| formula | symmetry | system | method | remark | result | measured |
|---|---|---|---|---|---|---|
| Mn<sub>2</sub>FeGa | P4/mmm | neutral V<sub>Ga</sub> center, 32-atom cell | DFT (PBEsol) | doubtful | net spin magnetic moment per cell 46.62 Bohr magnetons | - |
| Al2BAs3 | Imm2 | - | optPBE-vdW | - | enthalpy of formation -0.25 eV/atom | - |
| KAuC<sub>2</sub>(110) surface | P4/mmm | 12.0 Å film | TPSS | - | E<sub>vac</sub> − E<sub>CBM</sub> 2.75 eV | - |
| Mg<sub>14</sub>InBi | P-6m2 | - | DFT (PBEsol) | - | density of states within about 0.4 eV of the Fermi energy 0.430 states/eV per atom | - |
| In<sub>3</sub>GaP<sub>2</sub>As<sub>2</sub> | P-4m2 | neutral V<sub>P</sub> center (next to 2 Ga and 2 In), 32-atom cell, from the pure elements | HSE06 hybrid DFT | doubtful: it includes the strain energy of another functional's geometry | defect formation enthalpy ΔH<sub>f</sub> 2.88 eV | - |
| CdInPSe | R3m | - | MACE-MPA-0 (machine-learned potential) | - | average volume per atom 27.9 Å³/atom | - |
| HfPt<sub>2</sub>S<sub>2</sub>Se<sub>4</sub> | C2/m | isolated sheet, 2 layers | r2SCAN+D3(BJ) | - | electron effective mass m* 0.78 m0 | - |
| Mg<sub>9</sub>In<sub>2</sub>Al | P4/mmm | neutral Al<sub>i</sub> center, 48-atom cell | r2SCAN meta-GGA | - | density of states within about 0.4 eV of the Fermi energy 0.371 states/eV per atom | - |
| Pt4Au5 | I4/mmm | (110) surface, 12.1 Å film | r2SCAN+D3(BJ)-ATM+SOC | - | work function 5.60 eV | - |
| Sc<sub>5</sub>SbTe<sub>4</sub> | I4/m | - | DFT-LDA | - | density of states within about 0.4 eV of the Fermi energy 0.728 states/eV per atom | - |
| CrPtNi<sub>3</sub>(100) surface | C2/m | 12.7 Å film | HISS | - | work function 4.44 eV | - |
| ScInAl2N4 | P3m1 | neutral In-on-Sc antisite (site 2 of 2), 48-atom cell | MN15 | - | computed largest E<sub>g</sub> near the Fermi energy 3.573 eV; computed energy gap between occupied and unoccupied states 3.573 eV | - |
| Sc<sub>3</sub>Zr(11-20) surface | P-6m2 | 4.9 Å film | HSE06 hybrid DFT | doubtful: it includes the strain energy of another functional's geometry | surface energy σ 1.36 J/m^2 | - |
| HfZrS3Se | C2/m | sheet, 1 layer | r2SCAN+rVV10 | doubtful: it includes the strain energy of another functional's geometry | enthalpy of formation -1.73 eV/atom | - |
| Mg<sub>4</sub>La<sub>2</sub>PdAu | Amm2 | neutral N<sub>i</sub> center, 32-atom cell, from the pure elements | HSE06 hybrid DFT | doubtful: it includes the strain energy of another functional's geometry | defect formation enthalpy ΔH<sub>f</sub> -1.17 eV | - |
| Rh3NiZn4 | P4/mmm | Ag substituting for Rh (8-fold site), 1 in 12 | r2SCAN+SOC | - | substitutional energy 0.25 eV | - |
| AgCu<sub>2</sub>Al(100) surface | Pmmn | 4.3 Å film | DFT (PBEsol) | - | surface energy σ 1.30 J/m^2 | - |
| Sr<sub>2</sub>SnO<sub>4</sub> | Pbam | Ge<sub>Sn</sub> center, 1 in 4 | B3PW91 | - | computed largest E<sub>g</sub> near the Fermi energy 4.197 eV; computed energy gap between occupied and unoccupied states 4.197 eV | undoped Sr2SnO4 (Cmce): optical gap 4.6 eV (roughly, at an unstated temperature, by optical absorption) |
| FeNiZn<sub>2</sub> | P4/mmm | Pd<sub>Ni</sub> center, 1 in 8 | DFT (PBEsol) | - | density of states within about 0.4 eV of the Fermi energy 0.583 states/eV per atom; degree of spin polarisation around E<sub>F</sub> -39.67 %; net spin magnetic moment per cell 17.82 Bohr magnetons; maximum site-projected spin moment 2.381 Bohr magnetons | - |
| Ti<sub>2</sub>NbPd<sub>8</sub> | C2/m | - | r2SCAN meta-GGA | - | average volume per atom 15.2 Å³/atom | - |
| Pt<sub>2</sub>Pd<sub>2</sub>Sn | C2/m | - | r2SCAN meta-GGA | - | unit-cell edge length a 8.824 Å; unit-cell parameter b 4.074 Å; unit-cell parameter c 6.202 Å; volumetric mass density 15.03 g/cm³; average nearest-neighbor distance 2.763 Å; β (conventional cell) 134.3 degrees | - |
| Sc<sub>2</sub>ZrNiAu<sub>2</sub>Al<sub>3</sub>(010) surface | Amm2 | 6.2 Å film | r2SCAN+rVV10 | - | surface energy σ 1.94 J/m^2 | - |
| Zn<sub>2</sub>SiO<sub>4</sub>-II | - | Cr<sub>Si</sub> center, 1 in 4 | PBEsol+DMFT | - | maximum dynamically screened moment of a d shell in the paramagnetic state 1.889 Bohr magnetons; maximum equal-time d-shell moment 2.235 Bohr magnetons | - |
| Y2ScRh3 | P4/mmm | (101) surface, 9.4 Å film | r2SCAN meta-GGA | - | surface energy σ 1.82 J/m^2 | - |